We ran DFT (PBE) on the (001) face of Hf2TiN3 in Immm (thickness t = 4.7 Å) and found that its E_surf is 2.87 J m-2.
When Mg2TiSn3O10 in Cm is calculated with DFT (LDA), the ΔE_f is -2.49 eV per atom.
We ran RPBE on a tin-for-arsenic substitution in rock-salt LaAs in Fm-3m (6.25% Sn substitution) (remark: doubtful) and found that its average DOS within approximately ±0.4 eV of the Fermi level is 0.252 states/eV per atom.
We ran PBE+D3(BJ) on glaserite K3NaS2O8 and found that its calculated widest gap in the density of states around E_F is 5.649 eV and its calculated E_LUMO − E_HOMO is 5.649 eV.
We ran PET-MAD-S 1.6 (machine-learned potential) on an arsenic-for-selenium substitution (next to 3 Nb) in NbWSe4 in P-6m2 (1 in every 16 substituted) (remark: doubtful: it includes the strain energy of another functional's geometry) and found that its energy of substitution is 1.44 eV.
We ran HSE06@PBE on a sheet of CdCl2 in R-3m (3 layers) and found that its calculated smallest direct gap is 4.943 eV. As measured, bulk CdCl2 (R-3m) has a band gap of 6.4 eV (single crystal, near-normal-incidence reflectance).
We ran hybrid DFT (HSE06) on the (10-10) face of WZ AlAs (thickness t = 10.3 Å) (remark: doubtful: the k-points may have missed a band edge, or a crossing of bands) and found that its E_vac − E_CBM is 3.56 eV. In experiments on AlAs (F-43m), the electron affinity is 3.5 eV (300 K).
We ran DFT (PBEsol) on the (11-20) face of CoNiCu in P3m1 (thickness t = 6.2 Å) and found that its E_surf is 2.46 J m-2.
When In3Ga2Al3PN7 in Cm is calculated with vdW-DF, the ΔE_f is -0.61 eV per atom.
When the (0001) surface of ReFe3 in P63/mmc (8.1 Å film) is calculated with DFT (r2SCAN) (remark: doubtful), the calculated E_g is 0.00 eV.
We ran PW91 on the (11-20) face of In2SbBi in R3m (thickness t = 7.2 Å) and found that its VBM depth below vacuum is 4.27 eV.
We ran DFT (LDA) on the (001) face of tetragonal WSi2 (thickness t = 11.8 Å) (remark: doubtful: it includes the strain energy of another functional's geometry) and found that its E_surf is 2.83 J m-2.